compound; symmetry; system; expt.; method; remark; result
Cu₃SrBaO₅; C2/m; C2/m order with 80% unlike pairs; -; r2SCAN-L; doubtful: it includes the strain energy of another functional's geometry; total energy with respect to the Amm2-ordered phase -2.877 meV per atom
MoTi₃Si₄C₈; R3m; -; -; PBEsol; -; average DOS within approximately ±0.4 eV of the Fermi level 0.235 states/eV per atom
sulvanite (VCu₃S₄); -; -; band gap = 1.55 eV (powder, optical spectroscopy); evGW@r2SCAN; -; computed VBM–CBM gap 2.49 eV
Y₃PS₂; C2/m; C2/m order; -; PBEsol; -; volume per atom 20.9 Å³/atom
Pb₃SeTe₂; Immm; -; -; AM05; -; volume per atom 32.6 Å³/atom
ReMo2PtTe8; P2/m; -; -; LDA; -; average DOS within approximately ±0.4 eV of the Fermi level 0.845 states/eV per atom
Na₂AuAsS₄; Pmn2₁; -; -; PET-OMat-S (machine-learned potential); without LO-TO splitting; highest phonon wavenumber at q = 0 (without LO–TO splitting) 420 cm⁻¹
3R-ScAgO₂; -; -; -; PBEsol+U; -; effective mass of electrons 0.59 mₑ